Mn3CuLi2O8 (No. 166) | DFT-PBE (remark: doubtful) | magnetic moment 0.56 μB per atom
CoFeMo4B4 (No. 83), biaxially strained by +1% in the (110) plane | PW91 | density of electronic states g(E) within roughly 0.2 eV on either side of the Fermi level 0.563 states/eV per atom | spin polarization near the Fermi level -18.69 % | largest local magnetic moment (spin contribution) 1.853 Bohr magnetons
TiZrSi2 (No. 26) | PET-OMAD-S (machine-learned potential) | volume per atom 16.0 Å^3/atom
Sn (elemental tin) (No. 225) | rVV10 | volume per atom 29.2 Å^3/atom; vs observed: Sn (I41/amd): volume = 27.05 Å³/atom (diffraction)